Computed values

We ran DFT-r2SCAN on a random alloy of Ga1.875Sb0.125O3 [C2/m] and found that its volume is 10.8 Å³ per atom.

When a random solid solution of La3Ta0.7Sb0.3O7 [Cmcm, No. 63] is calculated with DFT-r2SCAN, the volume is 15.0 Å³ per atom.

We ran r2SCAN+rVV10 on PbBr3 [C2/m, No. 12] and found that its volume is 35.1 Å³ per atom.

We ran r2SCAN+U on a random solid solution of Mg1.25Ni0.75V2O7 [P2_1/c, No. 14] and found that its volume is 11.6 Å³ per atom.

We ran DFT-r2SCAN on a random solid solution of V0.5Ti1.5GaC [P6_3/mmc, No. 194] and found that its volume is 13.1 Å³ per atom.

We ran r2SCAN+rVV10 on cristobalite-like GeSe2 [I-42d, No. 122] and found that its volume is 27.0 Å³ per atom.

When a random solid solution of Cr2Ga0.5Ge0.5C [P6_3/mmc, No. 194] is calculated with DFT-r2SCAN, the volume is 11.8 Å³ per atom.

When ZrVP [Pnma, No. 62] is calculated with DFT-r2SCAN, the volume is 15.3 Å³ per atom. In the lab, it shows a volume of 15.39 Å³/atom (diffraction).

We ran r2SCAN+rVV10 on rock-salt LaTe and found that its volume is 33.7 Å³ per atom. Experiment gives LaTe (Fm-3m) a volume of 32.91 Å³/atom (diffraction).

When a random solid solution of Cr1.5Mo0.5B [I4/mcm, No. 140] is calculated with DFT-r2SCAN, the volume is 10.0 Å³ per atom.

When a random solid solution of WSe1.267Te0.733 [P6_3/mmc, No. 194] is calculated with r2SCAN+rVV10, the volume is 22.7 Å³ per atom.

When a random solid solution of CaTi0.625V0.375O3 [Pnma, No. 62] is calculated with r2SCAN+U, the volume is 11.0 Å³ per atom.

We ran DFT-r2SCAN on a random solid solution of MoP0.767C0.233 [P-6m2, No. 187] and found that its volume is 13.5 Å³ per atom.

When a random solid solution of TiVGaC [P6_3/mmc, No. 194] is calculated with DFT-r2SCAN, the volume is 12.6 Å³ per atom.

We ran DFT-r2SCAN on a random solid solution of In0.7Sc1.3Si2O7 [C2/m, No. 12] and found that its volume is 11.7 Å³ per atom.

We ran r2SCAN+rVV10 on CoTeCl [C2/m, No. 12] and found that its volume is 21.4 Å³ per atom.

When SrNiF6 [R-3m, No. 166] is calculated with r2SCAN+U, the volume is 12.1 Å³ per atom. Experiment gives it a volume of 12.02 Å³/atom (diffraction).

We ran DFT-r2SCAN on NbAs [P-6m2, No. 187] and found that its volume is 17.6 Å³ per atom. Experiment gives NbAs (I41md) a volume of 17.39 Å³/atom (diffraction).

We ran DFT-r2SCAN on a random solid solution of In1.8Sc0.2Ge2O7 [C2/m, No. 12] and found that its volume is 12.9 Å³ per atom.

We ran DFT-r2SCAN on a random alloy of LaY0.125In0.875O3 [Pnma] and found that its volume is 14.2 Å³ per atom.

We ran DFT-r2SCAN on BaSc2O4 [C2/c, No. 15] and found that its volume is 14.0 Å³ per atom. Experiment gives it a volume of 14.01 Å³/atom (diffraction).

When a random solid solution of Ca0.767Sc0.233Si [Cmcm, No. 63] is calculated with DFT-r2SCAN, the volume is 22.2 Å³ per atom.

When Lu2Ta2O7 [Fd-3m, No. 227] is calculated with DFT-r2SCAN, the volume is 11.9 Å³ per atom.

When YCoB [P4/nmm, No. 129] is calculated with r2SCAN+rVV10, the volume is 15.6 Å³ per atom.

We ran DFT-r2SCAN on B1 MgSe and found that its volume is 20.5 Å³ per atom.

When a random solid solution of Y6W0.75Te0.25O12 [R-3, No. 148] is calculated with DFT-r2SCAN, the volume is 13.5 Å³ per atom.

When La2CoMnO6 [R-3, No. 148] is calculated with r2SCAN+U, the volume is 11.8 Å³ per atom.

We ran r2SCAN+rVV10 on Mo2Te3Se [Pm] and found that its volume is 25.2 Å³ per atom.

When a random alloy of Hf0.25Zr0.75SiO4 [I41/amd] is calculated with DFT-r2SCAN, the volume is 10.9 Å³ per atom.

When V2SiO4 [Pnma, No. 62] is calculated with r2SCAN+U, the volume is 11.1 Å³ per atom.

We ran DFT-r2SCAN on a random solid solution of Ni0.031Sr0.969O [Fm-3m, No. 225] and found that its volume is 17.1 Å³ per atom.

When ZnInGaO4 [R3m, No. 160] is calculated with DFT-r2SCAN, the volume is 11.6 Å³ per atom.